DFT results

Within CAM-B3LYP, stannite-type copper zinc tin sulphide is found to have a calculated largest spacing between adjacent energy levels near the Fermi level of 4.026 eV and a calculated E_gap (HOMO-LUMO) of 4.026 eV.
Within r2SCAN, the neutral Mg vacancy in Au5Pd5Mg2 (space group #12) (36-atom supercell, referenced to the pure elements) is found to have an E_form of 2.8 eV.
Within HSE06, CsHgBrI2 (space group P21/m) is found to have a calculated direct gap Eg,dir of 3.268 eV.
Within r²SCAN+SOC, Fe2ErSi2 (space group #139) is found to have a density of electronic states g(E) within roughly 0.4 eV on either side of the Fermi level of 1.040 states/eV per atom, a maximum local spin moment of 2.838 μB and a max. abs. orbital moment on a single atom of 1.034 μB.
Within PET-OMat-S (machine-learned potential), In substituting for Ge in BeHgGeSe4 (space group I-4) (1 in 5) is found to have a ΔE_sub of -0.1 eV.
Within HSE06, Ga3CuIr4 (space group #139) is found to have a density of electronic states g(E) within roughly 0.2 eV on either side of the Fermi level of 0.210 states/eV per atom.
Within LDA, the (110) surface plane of AlFe2Mo (space group #225) (film thickness 4.1 Å) (remark: not the ground state; doubtful) is found to have a work function φ of 5.0 eV.
Within PBEsol+DMFT, the neutral O vacancy (2-fold site) in HfMnAs2O8 (space group #119) (36-atom simulation cell) (remark: not the ground state) is found to have a largest paramagnetic-state d-shell local moment at long times of 4.855 μB and a max. instantaneous d moment of 4.869 μB.
The (11-20) surface plane of scandium polonide (space group #194) (film thickness 8.0 Å) was studied in r2SCAN, where its electron affinity equals 3.5 eV.
A neutral As self-interstitial in Ni2AgAsO6 (space group #146) (40-atom supercell, referenced to the pure elements) was studied in r²SCAN+rVV10 (remark: doubtful: a label or description may not fit the structure that was computed), where its E_form equals -1.5 eV.
Mg substituting for Zn in ilmenite-type ZnSiO3 (space group R-3) (1 in 14) was studied in HSE06, where its lattice parameter a equals 4.742 Å, its c-axis length equals 13.80 Å, its average distance from the dopant site to its 3 nearest neighbors equals 2.002 Å and its relative change in mean atomic volume equals -0.181 %.
Within LDA, a neutral Te-on-Cd antisite (site 3 of 4) in Cd4Se3Te (space group #6) (32-atom simulation cell) (remark: doubtful: the moment doesn't fit the electron count, so bands are partly filled on this k-mesh) is found to have a net spin magnetic moment per cell of 1.341 μB and a maximum local spin moment of 0.288 μB.
In the lab, undoped MgGeO3 (Pbca) shows an optical gap of 5.68 eV (polycrystal, 295 K, diffuse reflectance). A Pt atom occupying a Ge lattice site in post-perovskite magnesium metagermanate (sublattice concentration 1/6) was studied in r²SCAN+rVV10, where its calculated largest spacing between adjacent energy levels near the Fermi level equals 2.918 eV and its calculated E_gap (HOMO-LUMO) equals 2.918 eV.
A neutral Ni-on-Au antisite (12-fold site) in Au4Ni3 (space group #139) (35-atom simulation cell) was studied in r2SCAN, where its density of electronic states g(E) within roughly 0.4 eV on either side of the Fermi level equals 0.748 states/eV per atom, its spin polarization P close to the Fermi level equals -59.60 %, its net spin magnetic moment per cell equals 10.83 μB and its maximum local spin moment equals 0.791 μB.
Within PBEsol, Sn3PtIr2La3 (space group #189) is found to have an enthalpy of formation of -0.9 eV per atom.
A Br atom occupying a S lattice site (next to 3 Mo) in Mo3NbS4Se4 (space group #25) (sublattice concentration 1/16) was studied in r²SCAN+D3(BJ), where its density of electronic states g(E) within roughly 0.4 eV on either side of the Fermi level equals 0.258 states/eV per atom.
Within optB86b-vdW, a Sn atom occupying a Sb lattice site (next to 6 Te) in Sb4S3SeTe2 (space group #8) (sublattice concentration 1/12) (remark: doubtful: it includes the strain energy of another functional's geometry) is found to have a ΔE_sub of -0.1 eV.
Within HSE06, Pd2CoNi3Sn8 (space group P1) is found to have a calculated VBM–CBM gap of 0.0 eV.
Nb3ZrCN3 (space group #156) was studied in PET-OMat-S (machine-learned potential), where its elastic stiffness constant C44 equals 117.8 GPa, its polycrystalline Poisson's ratio ν (Hill average) equals 0.282, its longitudinal wave velocity of the polycrystalline aggregate equals 7.822 km/s, its transverse sound velocity vt of the polycrystalline aggregate equals 4.313 km/s and its Debye temperature from elastic constants equals 637.8 K.
Within r2SCAN, the (010) surface plane of BiGa2In6 (space group #12) (film thickness 7.0 Å) is found to have a work function φ of 4.0 eV.
Sn substituting for Ir (12-fold site) in Ir3Si (space group I4/mcm) (1 in 24) was studied in vdW-DF-cx, where its density of electronic states g(E) within roughly 0.4 eV on either side of the Fermi level equals 0.517 states/eV per atom.
A neutral Ni-on-Pt antisite in Ni3Pt2Y (space group #191) (36-atom supercell, referenced to the pure elements) was studied in PBEsol, where its E_form equals 0.7 eV.
Within r²SCAN+D3(BJ), SnRhY2 (space group #11) is found to have a mean atomic volume of 24 A^3/atom.
SnTl2F2BrCl3 (space group #5) was studied in r²SCAN+rVV10, where its enthalpy of formation equals -1.6 eV per atom.
The (001) surface of CaTiF6 (space group Fm-3m) (16.5 Å film) was studied in LDA, where its valence band maximum below the vacuum level equals 9.5 eV.
Within EAM (force field), PdPtFe4 (space group #216) is found to have an arithmetic mean of the Voigt and Reuss shear moduli of 86.64 GPa, an isotropic Young's modulus in the Voigt–Reuss–Hill (VRH) scheme of 229.2 GPa, an elastic stiffness constant C11 of 309.9 GPa, an elastic stiffness constant C12 of 168.3 GPa, an elastic stiffness constant C44 of 99.17 GPa and a polycrystalline Poisson's ratio ν (Hill average) of 0.323.
CuZrHf4 (space group #123) was studied in TM, where its density of electronic states g(E) within roughly 0.2 eV on either side of the Fermi level equals 1.052 states/eV per atom.
Within r2SCAN, a Mn atom occupying an Au lattice site in Rb4Au2SbBi (space group #38) (sublattice concentration 1/8) is found to have a net spin magnetic moment per cell of 4 μB and a maximum local spin moment of 4.098 μB.
Within r2SCAN, the (11-20) surface plane of VTiN (space group #156) (film thickness 4.3 Å) is found to have a density of electronic states g(E) within roughly 0.2 eV on either side of the Fermi level of 0.752 states/eV per atom.
Within HSEsol, the (110) surface plane of InBN2 (space group #122) (film thickness 4.8 Å) (remark: doubtful: it includes the strain energy of another functional's geometry) is found to have a surface energy σ of 1.4 J/m^2.
The (100) surface plane of SnInCu (space group #129) (film thickness 6.7 Å) was studied in PBEsol (remark: doubtful), where its density of electronic states g(E) within roughly 0.2 eV on either side of the Fermi level equals 0.553 states/eV per atom.
The neutral Mg vacancy in Pd5MgTe (space group #123) (28-atom supercell, referenced to the pure elements) was studied in PET-MAD-S 1.6 (machine-learned potential), where its E_form equals 3.4 eV.